At the HSE06@PBE level, orthorhombic sodium fluoroborate shows a calculated energy gap of 10.35 eV.

According to PET-OMAD-S+D3(BJ) (machine-learned potential), Al5P3As2 [I-4m2] has a ΔEf of -0.45 eV per atom.

At the BLYP level, anatase hafnia shows a mean atomic volume of 14.6 Å3/atom. Measurements on HfO2 (P21/c) find a volume of 11.53 Å³/atom (diffraction).

According to GGA-PBE, NaH (sodium hydride) [Fm-3m] (-1.5% biaxial strain in the (001) plane) has a mean atomic volume of 13.4 Å3/atom. In experiments on unstrained NaH (Fm-3m), the volume is 14.53 Å³/atom (diffraction).

According to GGA-PBEsol, ScInN2 [R-3m] has a reciprocal of the direction-averaged inverse hole effective mass of 0.405 m_0, a Hill shear modulus of 110.4 GPa, an isotropic Young's modulus in the Voigt–Reuss–Hill (VRH) scheme of 278.8 GPa, an elastic stiffness coefficient c11 of 385.9 GPa and an elastic stiffness coefficient c12 of 114.0 GPa.

At the rigid-ion Morse (force field) level, CuAlTi2O6 [R3] (-1% uniaxial strain along [1-100]) shows a mean atomic volume of 9.5 Å3/atom.

According to GGA-PBEsol, AgCuO [Cmcm] has an effective mass of electrons of 5.09 m_0.

According to GGA-PBEsol, Ba3ZrTi2O9 [P4/mmm] (+3% biaxial strain in the (100) plane) has an effective mass of electrons of 0.65 m_0.

According to GGA-PBE, TaW3 [Ama2] (+2.25% uniaxial strain along [001]) has a maximum distance from W to its first-shell neighbors of 3.226 Å and a mean transverse normal strain of -0.781 %.

According to r²SCAN, MnMoB2 [I-4m2] has a calculated energy gap of 0.00 eV.

According to GGA-PBEsol, Zr6AlSb [C2/m] (+1% biaxial strain in the (001) plane) has a DOS within ~0.2 eV of EF of 1.066 states/eV per atom, a strain energy of 1.133 meV per atom and an average in-plane normal stress (+ tensile, − compressive) of 1.065 GPa.

According to GGA-PBEsol, SiGe [Imm2] (+0.5% biaxial strain in the (010) plane) has an effective mass of electrons of 0.25 m_0.

According to MACE-MPA-0 (machine-learned potential), Cr5Te8 [C2/m] (-1% biaxial strain in the (001) plane) (remark: doubtful: it relaxed to a cell whose proportions differ from the given one's by over 8%) has a strain energy of 1.279 meV per atom and an average in-plane normal stress (+ tensile, − compressive) of -0.803 GPa.

At the EAM (force field) level, CoNi2Cu [I-4m2] (remark: without LO-TO splitting) shows a maximum zone-center phonon frequency (no LO-TO splitting) of 310 cm⁻¹.

At the GGA-PBE level, TaNbAl6 [P4/mmm] shows a DOS within ~0.2 eV of EF of 0.130 states/eV per atom.

At the DFT-LDA level, ScB5N6 [P-62m] (on the lattice of AlB5N6) shows an effective mass of electrons of 0.71 m_0.

According to revPBE+D3(BJ), As2Se3 [C2/m] has a mean atomic volume of 22.0 Å3/atom. Measurements on it find a volume of 23.13 Å³/atom (diffraction).

At the GGA-PBEsol level, AgCu [P4/mmm] shows a DOS within ~0.2 eV of EF of 0.288 states/eV per atom, a mean Fermi speed of 9.957 10⁵ m/s, a Hill shear modulus of 45.71 GPa, an isotropic Young's modulus in the Voigt–Reuss–Hill (VRH) scheme of 123.9 GPa, an elastic stiffness coefficient c11 of 222.5 GPa and an elastic stiffness coefficient c12 of 82.60 GPa.

At the DFT-LDA level, hexagonal vanadium disilicide (-1.5% biaxial strain in the (10-10) plane) shows a mean atomic volume of 11.9 Å3/atom. When unstrained VSi2 (P6422) is measured, the volume is 12.82 Å³/atom (diffraction).

According to GGA-PBEsol, K2SbNbO6 [P4/mmm] has a ΔEf of -2.14 eV per atom.

According to Stillinger-Weber (force field), Hg5S4Te [I-4m2] has a lowest ω_opt(Γ) (< 0 if imaginary) of 36.92 cm⁻¹.

According to GGA-PBE, Co3NiSi8 [R-3m] (-1% uniaxial strain along [1-100]) has a unit-cell parameter a of 3.769 Å, a unit-cell parameter c of 37.34 Å, a crystal density of 4.954 g/cc, a ⟨dNN⟩ of 2.300 Å, a min. Co–1NN distance of 2.281 Å and a maximum distance from Co to its first-shell neighbors of 2.339 Å.

According to GGA-PBEsol, Ruddlesden–Popper Li2SrNb2O7 [I4/mmm] (+3% biaxial strain in the (001) plane) has a strain energy of 20.58 meV per atom and an average in-plane normal stress (+ tensile, − compressive) of 9.345 GPa.

According to GGA-PBE, PbCuOS [Pmmm] has a unit-cell parameter a of 3.908 Å, a unit-cell edge length b of 4.165 Å, a unit-cell parameter c of 4.501 Å, a crystal density of 7.225 g/cc and a ⟨dNN⟩ of 2.318 Å.

According to GFN1-xTB (tight binding), NbWS4 [P-6m2] has a mean atomic volume of 16.8 Å3/atom.

At the PET-OMat-S+D3(BJ) (machine-learned potential) level, Sr2GaVO6 [Fm-3m] shows a Hill shear modulus of 99.16 GPa, an isotropic Young's modulus in the Voigt–Reuss–Hill (VRH) scheme of 248.2 GPa, an elastic stiffness coefficient c11 of 280.5 GPa, an elastic stiffness coefficient c12 of 109.3 GPa, an elastic stiffness coefficient c44 of 109.4 GPa and a Voigt-Reuss-Hill Poisson ratio ν_VRH of 0.251.

According to DFT-LDA, LaYSc2O6 [Cm] (+1% biaxial strain in the (001) plane) has an effective mass of electrons of 1.39 m_0.

According to GGA-PBE, TiMo2CrB4 [Amm2] (-2% biaxial strain in the (100) plane) has a mean atomic volume of 9.6 Å3/atom.

At the MACE-MPA-0 (machine-learned potential) level, In3PAsBi [Imm2] shows a Hill shear modulus of 15.92 GPa and an isotropic Young's modulus in the Voigt–Reuss–Hill (VRH) scheme of 43.06 GPa.

According to EAM (force field), CoPtPd [P3m1] has a Hill shear modulus of 70.16 GPa, an isotropic Young's modulus in the Voigt–Reuss–Hill (VRH) scheme of 191.7 GPa, an elastic stiffness coefficient c11 of 356.3 GPa, an elastic stiffness coefficient c12 of 198.7 GPa, an elastic stiffness coefficient c13 of 171.5 GPa and an elastic stiffness coefficient c33 of 356.9 GPa.

According to GGA-PBE, cubic SZO [Pm-3m] has a calculated energy gap of 3.32 eV.

At the DFT-LDA level, orthorhombic zinc germanium nitride (+4.5% biaxial strain in the (001) plane, other dimensions held) shows a reciprocal of the direction-averaged inverse hole effective mass of 0.366 m_0, a strain energy of 59.04 meV per atom and an average in-plane normal stress (+ tensile, − compressive) of 16.94 GPa.